Calculations on zincblende TiC [#216] with DFT (LDA) yield a calculated largest energy gap near the Fermi level of 0.301 eV and a calculated HOMO-LUMO energy gap ΔEHL of 0.301 eV.
With hybrid DFT (HSE06), we obtain for 2H-MoSe2 [#194] a calculated largest energy gap near the Fermi level of 1.353 eV and a calculated HOMO-LUMO energy gap ΔEHL of 1.353 eV. When it is measured, the band gap is 1.08 eV (2H, 300 K, photocurrent spectroscopy).